Calculated properties

| Formula | Space group | Method | Estimated Stokes shift of Ce³⁺ [eV] | Estimated width of each of Ce³⁺'s two emission bands at 300 K [meV] |
|---|---|---|---|---|
| LiBaAl3N4 | P-1 | an estimate of Ce³⁺'s light (PBEsol ΔSCF and a learned potential's force constants) | 0.10 | 136 |